When Mg8Sn3Si in Pm-3m is calculated with DFT (PBEsol), the ΔE_f is -0.19 eV atom⁻¹.
When cooperite (platinous sulfide) is calculated with DFT (PBEsol), the G_VRH is 33.90 GPa, the polycrystalline Young's modulus (Hill) is 94.56 GPa, the elastic stiffness constant C11 is 212.0 GPa, the elastic stiffness constant C12 is 66.06 GPa and the elastic stiffness constant C13 is 139.8 GPa.
Measurements on unstrained CuPd (Pm-3m) find a resistivity of 5.48 μΩ cm (polycrystal, 295 K, resistometry). When B2 CuPd (biaxially strained by +1.2% in the (001) plane) is calculated with DFT (PBEsol), the lowest ω_opt(Γ) (< 0 if imaginary) is 215.0 cm⁻¹, the phonon-induced electrical resistivity parallel to the basal plane at room temperature is 4.634 micro-ohm cm, the c-axis resistivity due to electron-phonon scattering at room temperature is 4.454 micro-ohm cm, the electron-phonon coupling constant λ is 0.116 and the mean free path of electrons at room temperature is 27.10 nm.
As measured, unstrained Ag (Fm-3m) has a plasma energy of 9 eV (approximate, Drude plasma energy), a plasma energy of 9.1 eV (300 K, infrared Drude fit) and a plasma energy of 9.2 eV (optical constants). When fcc metallic silver (biaxially strained by +0.75% in the (001) plane) is calculated with DFT (PBE), the density of states within about 0.2 eV of the Fermi energy is 0.276 states/eV per atom, the mean carrier speed at the Fermi energy is 13.92 10⁵ m/s, the orientationally averaged unscreened plasma frequency is 8.964 eV, the ab-plane unscreened plasma frequency is 8.967 eV, the c-axis unscreened plasma energy is 8.957 eV and the direction-averaged resistivity scaling figure of merit (ρ_0λ) is 8.691 10⁻¹⁶ Ω m².
We ran DFT (PBEsol) on RbW3 in Fm-3m, No. 225 and found that its calculated energy band gap is 0.00 eV.
We ran DFT (PBEsol) on CNNaO in R3m, No. 160 (+2% (0001) biaxial strain, out-of-plane dimension fixed) and found that its orientationally averaged effective hole mass (harmonic average) is 2.573 mₑ, its strain energy per atom is 1.171 meV/atom and its average in-plane stress (σ_xx + σ_yy)/2 (tensile > 0) is 0.867 GPa.
Experiment gives SrTe (Fm-3m) a smallest direct gap of 3.6 eV (optical spectroscopy). We ran HSE06@PBE on rock-salt strontium monotelluride in Fm-3m, No. 225 and found that its calculated energy band gap is 2.40 eV.
We ran rev-vdW-DF2 on AgAl in P63/mmc and found that its density of states within about 0.2 eV of the Fermi energy is 0.302 states/eV per atom and its mean carrier speed at the Fermi energy is 9.792 10⁵ m/s.
We ran DFT (LDA) on AlB2-type tantalum diboride (biaxially strained by -3% in the (11-20) plane) and found that its density of states within about 0.2 eV of the Fermi energy is 0.295 states/eV per atom, its mean carrier speed at the Fermi energy is 9.301 10⁵ m/s, its orientationally averaged unscreened plasma frequency is 9.328 eV and its direction-averaged resistivity scaling figure of merit (ρ_0λ) is 5.846 10⁻¹⁶ Ω m².
We ran HSEsol on InN3ScY in I4mm, No. 107 and found that its calculated energy band gap is 1.63 eV.
When Ag3LiMg2 in P-3m1, No. 164 is calculated with DFT (PBEsol), the bulk modulus B is 65 GPa.
Experimentally, unstrained YC2 (CaC2 type, I4/mmm) has a = 3.664, c = 6.169 Å (297 K, neutron diffraction) and a density of 4.528 g/cm³. We ran DFT (PBEsol) on tetragonal YC2 in I4/mmm (-3% uniaxial strain along [001]) and found that its lattice parameter along the a axis is 3.633 Å, its lattice constant c is 5.964 Å, its mass density is 4.765 g/cm³, its mean NN distance is 1.639 Å, its shortest bond length from C to its first coordination sphere is 1.290 Å and its longest C–X distance (X = first-shell neighbor) is 1.290 Å.
We ran DFT (LDA) on Al3P2Sb in P3m1 and found that its V/N is 22.6 Å3/atom.
When CuRh in P3m1, No. 156 is calculated with DFT (LDA), the density of states within about 0.2 eV of the Fermi energy is 1.000 states/eV per atom and the mean carrier speed at the Fermi energy is 3.532 10⁵ m/s.
When InCu2Sn in P-6m2 is calculated with DFT (PBE), the V/N is 19.1 Å3/atom.
When B3InP4 in P-43m, No. 215 is calculated with DFT (PBEsol), the mass density is 3.853 g/cm³, the mean NN distance is 2.089 Å, the lattice parameter along the a axis is 4.889 Å, the mean nearest-neighbour (NN) distance of indium for a coordination number of 4 is 2.346 Å and the mean nearest-neighbour (NN) distance of boron for a coordination number of 4 is 2.052 Å.
Experimentally, CsBr (Pm-3m) has a band gap of 7.3 eV. We ran r2SCAN0 on rock-salt caesium bromide and found that its calculated energy band gap is 6.61 eV.
We ran DFT (PBEsol) on AlRuTi2 in P4/mmm, No. 123 and found that its bulk modulus B is 161 GPa.
In experiments on BaS (Fm-3m), the smallest direct gap is 3.94 eV (NaCl structure, 2 K, at X). We ran revTPSS on rock-salt barium monosulfide and found that its calculated minimum direct energy gap is 2.376 eV.
When unstrained GaP (zincblende, F-43m) is measured, the smallest direct gap is 2.78 eV (300 K). We ran revPBE on zinc-blende gallium monophosphide in F-43m, No. 216 (biaxially strained by -2.4% in the (001) plane) and found that its calculated minimum direct energy gap is 2.105 eV.
When Al3PAs2 in I-4m2 is calculated with DFT (PBEsol), the n_∞ (orientational average) is 3.025.
As measured, Li (P63/mmc) has a Debye temperature of 355 K (hcp, calorimetric, low-temperature limit). As measured, Li (Im-3m) has a longitudinal speed of sound of 6030 m/s, or 6.03 km/s and a transverse speed of sound of 2.8 km/s. As measured, Li (bcc, Im-3m) has a Poisson's ratio of 0.36 (polycrystal, derived from measured elastic moduli). We ran MEAM (force field) on hcp Li in P63/mmc and found that its elastic stiffness constant C44 is 3.94 GPa, its Poisson's ratio ν_H in the Hill approximation is 0.329, its v_L (polycrystal) is 6.197 km s⁻¹, its transverse wave speed c_T in a polycrystalline solid is 3.130 km s⁻¹ and its elastic Debye temperature θ_D is 377.2 K.
We ran DFT (r2SCAN) on ordered Sn0.25Si0.75 in P3m1, No. 156 (+2% (0001) biaxial strain, out-of-plane dimension fixed) and found that its strain energy per atom is 10.96 meV/atom and its average in-plane stress (σ_xx + σ_yy)/2 (tensile > 0) is 3.572 GPa.
As measured, unstrained SrSe (Fm-3m) has a band gap of 3.81 eV (single crystal, optical spectra). We ran HSE06@PBE on strontium monoselenide in Fm-3m, No. 225 (with the lattice vectors of SrS) and found that its calculated energy band gap is 2.80 eV.